First-principles data

formula & space group & case & method & result & experimental value \\
\hline
ordered PbS$_{0.5}$Se$_{0.5}$ & P4/mmm & under uniaxial strain of +3% in the [001] direction & TPSS & min. optical phonon freq. at Γ (imag. as negative) -60.14 1/cm & - \\
rutile NiF2 & P42/mnm & - & PBEsol+U & mean atomic volume 11.1 Å³/atom & volume = 11.11 Å³/atom (diffraction) \\